Task: estimate the HSE result for MoPbSe4 (P-1).
Answer: mean atomic volume 26 Å3/atom

Task: estimate the PET-OMat-S (machine-learned potential) result for Ba2LaSbO6 (R-3) (-1.5% biaxial strain in the (0001) plane).
Answer: mean atomic volume 16 Å3/atom

Q: What does rVV10 give for C3H3BrO2 (Cmc21) (at 1 GPa)?
A: The mean atomic volume is 11 Å3/atom.
When C3H3BrO2 (Cmc21) at ambient pressure is measured, the volume is 12.60 Å³/atom (291 K, diffraction).

Q: What does r²SCANh give for AsCaCd2Sb (P3m1)?
A: The mean atomic volume is 26 Å3/atom.

Q: What does GGA-PBEsol give for Ba2CdIn6 (P-3m1)?
A: The mean atomic volume is 28 Å3/atom.

Task: estimate the GGA-PBEsol result for Cu4Hg2SiGeS4Se4 (P1).
Answer: mean atomic volume 21 Å3/atom

Task: estimate the PET-MAD-S 1.6+D3(BJ) (machine-learned potential) result for CH4 (I-43m) (at 0.5 GPa).
Answer: mean atomic volume 9 Å3/atom

Q: What does GGA-PBEsol give for CaO2Zn (Pmmn)?
A: The mean atomic volume is 12 Å3/atom.

Q: What does r²SCAN give for AsIn4N2Sb (P-4m2) (+0.5% [100] uniaxial strain)?
A: The mean atomic volume is 23 Å3/atom.

Task: estimate the DFT-LDA result for HfMn4Zr (F-43m) (UUDD spin arrangement).
Answer: mean atomic volume 13 Å3/atom

Task: estimate the r²SCAN result for B19 TiPd (Pmma) (+0.5% uniaxial strain along [001]).
Answer: mean atomic volume 15 Å3/atom
Measurements on unstrained TiPd (Pm-3m) find a volume of 16.08 Å³/atom (diffraction).

Task: estimate the r²SCAN result for AuCa2LaSe4 (Cmmm).
Answer: mean atomic volume 27 Å3/atom

Q: What does rVV10 give for C6H10Cl4N4Ni (P-1)?
A: The mean atomic volume is 12 Å3/atom.

Task: estimate the rev-vdW-DF2 result for Mo3Se8W (Pm).
Answer: mean atomic volume 21 Å3/atom

Task: estimate the GGA-PBEsol result for CaCoSb2 (P4/nmm) (at 8 GPa).
Answer: mean atomic volume 20 Å3/atom

Q: What does SevenNet-0 (machine-learned potential) give for Ag2S5Sb2Se (Cm) (at 1.5 GPa)?
A: The mean atomic volume is 24 Å3/atom.

Q: What does HSE06+D3 give for HfMo2Se8 (P-3m1)?
A: The mean atomic volume is 29 Å3/atom.

Q: What does GGA-PBEsol give for CuAgAl2Te4 (C2)?
A: The mean atomic volume is 28 Å3/atom.

Q: What does MACE-MPA-0 (machine-learned potential) give for Al6Ir2Nb (Fmmm)?
A: The mean atomic volume is 15 Å3/atom.

Task: estimate the GGA-PBEsol result for CuCNS (P63mc) (-0.8% uniaxial strain along [1-100]).
Answer: mean atomic volume 17 Å3/atom
Measurements on unstrained CuCNS (Pbca) find a volume of 16.53 Å³/atom (diffraction).

Task: estimate the BLYP result for AgBGe4N4 (P-43m).
Answer: mean atomic volume 33 Å3/atom

Q: What does GGA-PBEsol give for CaSnC2O6 (R-3) (+1.5% biaxial strain in the (0001) plane)?
A: The mean atomic volume is 13 Å3/atom.

Q: What does GGA-PBEsol give for Ge2Y (P6/mmm)?
A: The mean atomic volume is 21 Å3/atom.

Task: estimate the r²SCAN result for MgO8P4 (P-1).
Answer: mean atomic volume 13 Å3/atom

Task: estimate the optPBE-vdW result for CuIn8Ni2Pd (P422).
Answer: mean atomic volume 20 Å3/atom

Task: estimate the r²SCAN result for CuFePt6 (P4/mmm).
Answer: mean atomic volume 15 Å3/atom

Q: What does GGA-PBEsol give for BeCu2SiS4 (I-42m)?
A: The mean atomic volume is 16 Å3/atom.

Q: What does vdW-DF2 give for N2NbTa (Imm2) (-1% (001) biaxial strain)?
A: The mean atomic volume is 11 Å3/atom.

Q: What does GGA-PBEsol give for RbAgF6 (R-3)?
A: The mean atomic volume is 16 Å3/atom.

Task: estimate the r²SCAN+rVV10 result for Hf4S4Se6W (P3m1).
Answer: mean atomic volume 23 Å3/atom

Task: estimate the PET-MAD-S 1.6 (machine-learned potential) result for Cl4CuGa (I-4).
Answer: mean atomic volume 25 Å3/atom
Measurements on Cl4CuGa (P-42c) find a volume of 24.90 Å³/atom (288 K, diffraction).

Task: estimate the r²SCAN result for CuO6Sr2W (I4/m) (-0.75% (100) biaxial strain).
Answer: mean atomic volume 12 Å3/atom
Measurements on unstrained CuO6Sr2W (I4/m) find a volume of 12.40 Å³/atom (diffraction).